First-principles data

crystal; symmetry; case; method; remark; result; observed
AlBSb2; R3m; -; r²SCAN; -; D(E) averaged from about 0.2 eV below to about 0.2 eV above EF 0.025 states/eV per atom; -
BiEuLi; P6_3/mmc; on the lattice of LiBaBi; LDA (VWN); -; magnetic moment 2.3 μB per atom; -
CuHfF6; P-3; -; GGA-PBEsol; -; average volume per atom 14 A^3/atom; -
Be2GeSiBi4; I-4; -; HSE; doubtful; theoretical bandgap 0.2 eV; -
PtTlF3; Pm-3m; -; r²SCAN; -; bulk modulus B0 87 GPa; -
BiMgKI6; P312; +0.5% biaxial strain in the (0001) plane; HSE; -; "a-axis lattice constant 7.782 Å; c lattice constant 7.804 Å; D_calc 4.194 g/cm^3; average nearest-neighbor distance 3.026 Å; distance from magnesium to the closest atom in its first coordination shell 2.935 Å; longest center-to-vertex distance in the Mg coordination polyhedron 2.935 Å"; -
Ag3RuHf4; P4/mmm; -; r2SCAN-L; -; average volume per atom 19 A^3/atom; -
BaGe2Te3; P-3m1; on the lattice of BaSn2Te3; LDA; -; theoretical bandgap 0.8 eV; -
Pt3In2; P63/mmc; +1.8% shear strain between [0001] and [11-20]; SevenNet-l3i5 (machine-learned potential); -; "strain-induced change in total energy 0.523 meV/atom; τ 0.482 GPa"; -
Al2Ti; I4_1/amd; -1.5% biaxial strain in the (001) plane; rMS-RPBEl; -; D(E) averaged from about 0.4 eV below to about 0.4 eV above EF 0.434 states/eV per atom; -
AsAl2CNO; R-3m; -; HSE; -; theoretical bandgap 0.0 eV; -
Fe2Pt3Pd7; C2/m; -; LDA; -; magnetic moment 0.7 μB per atom; -
rutile NbO2; -; -; MACE-MPA-0 (machine-learned potential); -; average volume per atom 12 A^3/atom; NbO2 (I41/a): volume = 11.69 Å³/atom (diffraction)
LaMg4Sr3; P4/mmm; -; HSE; doubtful: it includes the strain energy of another functional's geometry; formation energy -0.1 eV atom⁻¹; -
Sn4Pt3Ni5Zr4; P-43m; -; r²SCAN; -; formation energy -0.6 eV atom⁻¹; -
Fe2Y4Cd3; P2/m; no spin; HISS; -; theoretical bandgap 0.0 eV; -
Pt2BaSi; Pmmn; -; optPBE-vdW; -; average volume per atom 23 A^3/atom; -
SiO2; P6_322; -2.4% uniaxial strain along [0001]; GGA-PBEsol; -; average volume per atom 16 A^3/atom; unstrained SiO2 (P3121): volume = 12.58 Å³/atom (diffraction)
Bi2AcLi2Na; P-3m1; -; GGA-PBEsol; -; formation energy -0.7 eV atom⁻¹; -
Pd2Ir; Pnma; -; GGA-PBEsol; -; D(E) averaged from about 0.4 eV below to about 0.4 eV above EF 1.458 states/eV per atom; -
MgSr4Se5; I4/mmm; on the lattice of Sr4MgS5; OFR2; -; theoretical smallest direct gap 1.941 eV; -
bcc Sr; -; -; optB88-vdW; -; average volume per atom 52 A^3/atom; Sr (Fm-3m): volume = 56.32 Å³/atom (diffraction)
Pb2AlTaO6; Fm-3m; -; r²SCAN; -; "hole effective mass (harmonic mean over directions) 0.464 m₀; median optical excitation energy 6.757 eV"; -
C6H16O14; P-1; at 1 GPa; r2SCAN+D3(BJ); -; hole effective mass (harmonic mean over directions) 1.791 m₀; -
GaCu3; Fm-3m; -; r²SCAN; -; average volume per atom 12 A^3/atom; -
RhIr3CaSr; R-3m; R-3m order with 25% unlike pairs; GGA-PBEsol; -; "D(E) averaged from about 0.4 eV below to about 0.4 eV above EF 0.988 states/eV per atom; ΔE relative to the R3m configuration -7.581 meV/atom"; -
Co3FeSc2; R-3m; -; LDA; doubtful; average volume per atom 12 A^3/atom; -
Ga8Ni3CoCa4; Cm; -; r²SCAN; -; average distance from the Ca site to the atoms in its nearest-neighbour shell 3.230 Å; -
L21 GaFe2Ti; -; +1.5% biaxial strain in the (001) plane, other dimensions held; r²SCAN; doubtful; magnetic moment 0.8 μB per atom; -
SnIn2GeP4; Fmm2; -; rMS-RPBEl; -; D(E) averaged from about 0.2 eV below to about 0.2 eV above EF 0.101 states/eV per atom; -
B2PAs; R3m; -; evGW@r2SCAN; -; theoretical smallest direct gap 3.846 eV; -
MnCo2Ga3; P4/mmm; -; HSE; doubtful; "elastic tensor component C44 75.55 GPa; ν (Hill average) 0.264; longitudinal wave velocity of the polycrystalline aggregate 4.978 km s⁻¹; transverse acoustic velocity vT in polycrystalline form 2.818 km s⁻¹; θD from elastic constants 393.4 K"; -